Compound; Space group; Theory; Remark; Volume [Å³ per atom]; experimental value
rhombohedral Ag5Al3; R3m; EAM (force field); -; 17; -
InGaF6; R-3; PET-MAD-S 1.6 (machine-learned potential); -; 13; -
SrCa5V4O14; Amm2; PET-OMAD-S (machine-learned potential); -; 11; -
tetragonal Hf2NbGa; P4/mmm; DFT-r2SCAN; -; 19; -
orthorhombic Ti6O; Cmmm; DFT-r2SCAN; -; 15; Ti6O (P-31m): volume 15.43 Å³/atom (diffraction)
monoclinic Ag5CuAu; P2/m; DFT-r2SCAN; -; 17; -
trigonal PbClI; P3m1; r2SCAN+rVV10; -; 36; -
Sr2AuSb; Fm-3m; DFT-r2SCAN; -; 31; -
orthorhombic In3AsSb2; Cmc21; DFT-PBEsol; -; 26; -
orthorhombic Pb5S4Te; Immm; PET-OMAD-S (machine-learned potential); -; 27; -
Ba2CuAgAs2; Amm2; DFT-r2SCAN; -; 31; -
W3MoS8; Pm; r2SCAN+D3(BJ); -; 18; -
tetragonal CsAuS2; P4/mbm; DFT-PBEsol; -; 29; -
tetragonal Mn10FeCoNi8; I4/m; DFT-PBEsol; -; 12; -
orthorhombic VNbO4; Cmm2; PET-OMat-S (machine-learned potential); -; 12; -
tetragonal Ti4Ta2CoNi; P4/mmm; DFT-PBEsol; -; 15; -
orthorhombic ZnInNO; Pca21; DFT-PBEsol; -; 14; -
rhombohedral CoPt3Se6; R-3; r2SCAN+rVV10; -; 20; -
orthorhombic NiCu6Ge; Amm2; DFT-r2SCAN; -; 12; -
tetragonal Y8Ni4AlGa3; I4/mmm; DFT-PBEsol; -; 20; -
tetragonal KNaNb2O6; P4/mmm; DFT-PBEsol; -; 12; -
monoclinic CuAgCdSnSe4; C2; DFT-r2SCAN; -; 26; -
monoclinic Cs3Na5Te8; Cm; PET-OMat-S+D3(BJ) (machine-learned potential); doubtful: the cells may differ in a second way, such as a distortion that only some of them made, so their differences needn't come from the stated change; 37; -
tetragonal Y2CuO4; I4/mmm; MACE-MPA-0 (machine-learned potential); -; 13; -
Ba4Si3GeN8; P-4; DFT-r2SCAN; -; 15; -
orthorhombic Co2Ge3Si; Aem2; DFT-r2SCAN; -; 14; -
SrMoF6; C2; MACE-MPA-0 (machine-learned potential); -; 18; -
orthorhombic HfPtZn; Cmcm; PET-MAD-S 1.6 (machine-learned potential); -; 17; -
monoclinic Ag4Zn2Ga5; C2/m; DFT-r2SCAN; -; 17; -
monoclinic Sc5Al3Ir4Co2Ni2; Pm; DFT-r2SCAN; -; 15; -
orthorhombic Cu2SiSSe2; Cmc21; PET-OMAD-S (machine-learned potential); -; 19; -
cubic ZnGa2Se4; Fd-3m; GAM; -; 24; -